First-principles data

BaFe2PAs (#107) / DFT (LDA) / DOS within ~0.2 eV of EF: 0.575 states/eV per atom
Cd2TeSe (#115) / hybrid DFT (HSE06) / calculated band gap: 1.28 eV
Ag2TaNbO6 (11-20) surface (#148), 10.9 Å thick layer / DFT (LDA) / E_vac − E_CBM: 4.24 eV
MgZnO2 (P3m1), neutral O vacancy (site 2 of 6), 36-atom cell, from the pure elements / SevenNet-0 (machine-learned potential) / defect formation enthalpy ΔHf: 6.62 eV
Zr3TiO8 (#121) / SevenNet-0 (machine-learned potential) / volume: 11.4 Å^3/atom
Al (Fm-3m), (111) surface, 18.7 Å film / DFT-PBE / workfunction: 4.08 eV [experimental value: work function 4.25 eV (single crystal, (111) face, clean surface)]
hcp Ni (0001) surface (#194), 4.1 Å thick layer / DFT-PBE / calculated band gap: 0.00 eV [experimental value: bulk Ni (Fm-3m): band gap 0 eV (a metal, no gap)]
Ru5Rh2 (C2/m), (100) surface, 8.8 Å film / DFT-PBEsol / DOS within ~0.2 eV of EF: 1.269 states/eV per atom